Within r2SCAN+rVV10, RbK2Na6Bi3 (No. 164) is found to have a V/N of 30.3 Å3/atom.
Within r²SCAN, Cd4SnAs2Se3 (No. 119) is found to have a V/N of 28.6 Å3/atom.
Within r2SCAN+U, Li3VO4 (I-42m) is found to have a V/N of 10.5 Å3/atom. When Li3VO4 (Pmn21) is measured, the volume is 10.65 Å³/atom (diffraction).
CoFe2TcO6 (R3) was studied in r2SCAN+U, where its V/N equals 10.4 Å3/atom.
ThHfO4 (No. 88) was studied in r²SCAN, where its V/N equals 13.4 Å3/atom.
Within r²SCAN, FePtAl2 (No. 123) is found to have a V/N of 13.5 Å3/atom.
Ti5InGaC3 (No. 160) was studied in GGA-PBEsol, where its V/N equals 13.2 Å3/atom.
SiO(SeO3) (No. 33) was studied in r2SCAN+rVV10, where its V/N equals 14.4 Å3/atom.